Simulation summary

1. Al2 Ca1 Si2 (No. 194), neutral Si-site vacancy (V(Si)), 30-atom cell, chemical potentials of the pure elements: PBEsol formation enthalpy 1.55 eV
2. Zr4NiS8 (C2/m): BLYP density of states N(E) averaged over approximately EF ± 0.4 eV 0.359 states/eV per atom
3. CaPdO3 (Cmcm): PBEsol direction-averaged hole mass mh (harmonic mean) 2.123 m0
4. KNaC2 (Pnma), (010) surface, 13.6 Å film: HSE06 EA 0.84 eV
5. Au2 Rh1 Sr8 (No. 12), Cu-for-Au substitution (Cu(Au)), substituted fraction x = 1/6: optB88-vdW (remark: doubtful: it includes the strain energy of another functional's geometry) ΔE_sub 1.67 eV
6. B4 C2 S1 Se1 (No. 82): HSE06 calculated bandgap 1.88 eV
7. Pt1 S6 Se2 Sn3 (No. 156), Sb-for-Se substitution (Sb(Se)) (next to 3 Pt), substituted fraction x = 1/6: rVV10 calculated E_gap (HOMO-LUMO) 0.000 eV
8. As2 Cu1 O2 Y2 Zn1 (No. 115), neutral Zn-site vacancy (V(Zn)), 32-atom cell, chemical potentials of the pure elements: r²SCAN-L (remark: doubtful: it includes the strain energy of another functional's geometry) formation enthalpy 1.74 eV
9. Y6Sb5Se (C2/m): MACE-MPA-0 (machine-learned potential) bulk modulus K 59 GPa
10. Cs2 F5 O1 Sb1 (No. 107), neutral F-site vacancy (V(F)) (3-fold site), supercell size: 36 atoms: r2SCAN mean outward relaxation of the nearest neighbours around the defect -0.191 Å, maximum atomic displacement in the host lattice 0.192 Å
11. Sr4BiBr5 (C2/m): evGW0@r²SCAN calculated largest energy gap near the Fermi level 2.597 eV, calculated E_gap (HOMO-LUMO) 2.597 eV
12. Co2 Fe2 Mn3(11-20) slab (No. 160), t_film = 4.8 Å: PBEsol (remark: doubtful) work function 4.24 eV
13. Ga1 S1 Se1 (No. 1), As-for-Se substitution (As(Se)) (3-fold site), x_As = 25%: HSE06 calculated largest energy gap near the Fermi level 0.979 eV, calculated E_gap (HOMO-LUMO) 0.000 eV
14. Ga1 Ir2 Ti1 (No. 123): PBEsol density of states N(E) averaged over approximately EF ± 0.4 eV 0.530 states/eV per atom
15. Cr1 N4 Ti2 Zr1 (No. 160): PBEsol E_f -1.54 eV/atom
16. Ag2 Ge1 S3(100) slab (No. 44), t_film = 7.6 Å: mBEEF calculated bandgap 1.70 eV [measured: bulk Ag2 Ge1 S3 (Cmc21): band gap = 1.98 eV (optical absorption edge)]